GdNiB5O10 (P21/c): calculated and measured properties

Volume. Calculations give 8.95 Å³/atom with r²SCAN+U. Measurements give 8.91 Å³/atom (diffraction).